First-principles data

ordered Ge0.25Si0.75 in R3m, +1% (0001) biaxial strain
functional: DFT-LDA
remark: without LO-TO splitting
maximum zone-center phonon frequency (no LO-TO splitting): 492 cm^-1
experiment: Ge0.25Si0.75 (diamond-type random alloy, Fd-3m): highest zone-centre phonon 502 cm⁻¹ (film, 300 K, Raman scattering)

HfSSe in P3m1, +1% (0001) biaxial strain
functional: DFT-LDA
remark: without LO-TO splitting
maximum zone-center phonon frequency (no LO-TO splitting): 299 cm^-1

Ta2Al3C4 in P6_3/mmc
functional: PET-OMAD-S (machine-learned potential)
remark: without LO-TO splitting
maximum zone-center phonon frequency (no LO-TO splitting): 859 cm^-1

Cs2PtC2 in P-3m1
functional: r²SCAN
remark: without LO-TO splitting
maximum zone-center phonon frequency (no LO-TO splitting): 1829 cm^-1
experiment: highest zone-centre phonon 1835 cm⁻¹ (powder, Raman)

β-tin Ge in I4_1/amd
functional: GGA-PBEsol
remark: without LO-TO splitting
maximum zone-center phonon frequency (no LO-TO splitting): 176 cm^-1
experiment: Ge (diamond type, Fd-3m): highest zone-centre phonon 301 cm⁻¹ (Raman scattering)

LaNiHgSi in Cmmm
functional: SevenNet-0 (machine-learned potential)
remark: without LO-TO splitting
maximum zone-center phonon frequency (no LO-TO splitting): 380 cm^-1

Mg3ZnO4 in Cmmm, +1.2% biaxial strain in the (001) plane
functional: GGA-PBE
remark: without LO-TO splitting
maximum zone-center phonon frequency (no LO-TO splitting): 529 cm^-1

hexagonal CdTe
functional: GGA-PBE
remark: without LO-TO splitting
maximum zone-center phonon frequency (no LO-TO splitting): 135 cm^-1
experiment: CdTe (F-43m): highest zone-centre phonon 141 cm⁻¹ (Raman scattering)

ordered AlP0.25As0.75 in Pmm2
functional: GGA-PBEsol
remark: without LO-TO splitting
maximum zone-center phonon frequency (no LO-TO splitting): 413 cm^-1

hexagonal MgB2
functional: PBEsol+D3(BJ)
remark: without LO-TO splitting
maximum zone-center phonon frequency (no LO-TO splitting): 707 cm^-1

CdSiMoO6 in P312, uniaxial strain ∥ [1-100]: +1.2%
functional: GGA-PBEsol
remark: without LO-TO splitting
maximum zone-center phonon frequency (no LO-TO splitting): 778 cm^-1

NiFI, sheet
functional: GGA-PBEsol
remark: without LO-TO splitting
maximum zone-center phonon frequency (no LO-TO splitting): 303 cm^-1

antiperovskite Sc3InN in Pm-3m, -1.5% (001) biaxial strain
functional: PET-MAD-S 1.6 (machine-learned potential)
remark: without LO-TO splitting
maximum zone-center phonon frequency (no LO-TO splitting): 489 cm^-1

LaInGe in P-6m2
functional: PET-OMat-S (machine-learned potential)
remark: without LO-TO splitting
maximum zone-center phonon frequency (no LO-TO splitting): 201 cm^-1

VWO5 in Pmn21
functional: MACE-MPA-0 (machine-learned potential)
remark: without LO-TO splitting
maximum zone-center phonon frequency (no LO-TO splitting): 821 cm^-1

ordered Hf0.25Zr0.75O2 in P-42m, -1% (001) biaxial strain
functional: GGA-PBEsol
remark: without LO-TO splitting
maximum zone-center phonon frequency (no LO-TO splitting): 723 cm^-1

W4NbC5 in I4/mmm
functional: PET-OMat-S (machine-learned potential)
remark: without LO-TO splitting
maximum zone-center phonon frequency (no LO-TO splitting): 645 cm^-1

Cd2SeTe in R3m
functional: r²SCAN
remark: without LO-TO splitting
maximum zone-center phonon frequency (no LO-TO splitting): 174 cm^-1

4H-SiC, +1.5% (0001) biaxial strain
functional: DFT-LDA
remark: without LO-TO splitting
maximum zone-center phonon frequency (no LO-TO splitting): 904 cm^-1
experiment: unstrained SiC (3C (zinc blende), F-43m): highest zone-centre phonon 797.5 cm⁻¹ (292 K, FTIR reflectance)

delta-NbN
functional: RPBE
remark: without LO-TO splitting
maximum zone-center phonon frequency (no LO-TO splitting): 359 cm^-1

Pb2ZrSnO6 in I4/m
functional: SevenNet-0 (machine-learned potential)
remark: without LO-TO splitting
maximum zone-center phonon frequency (no LO-TO splitting): 729 cm^-1

HfTa2C3 in I4/mmm
functional: GGA-PBE
remark: without LO-TO splitting
maximum zone-center phonon frequency (no LO-TO splitting): 638 cm^-1

Sc2AuSn in F-43m
functional: PET-MAD-S 1.6 (machine-learned potential)
remark: without LO-TO splitting
maximum zone-center phonon frequency (no LO-TO splitting): 188 cm^-1

ordered CuCl0.5Br0.5 in P3m1
functional: SevenNet-l3i5 (machine-learned potential)
remark: without LO-TO splitting
maximum zone-center phonon frequency (no LO-TO splitting): 215 cm^-1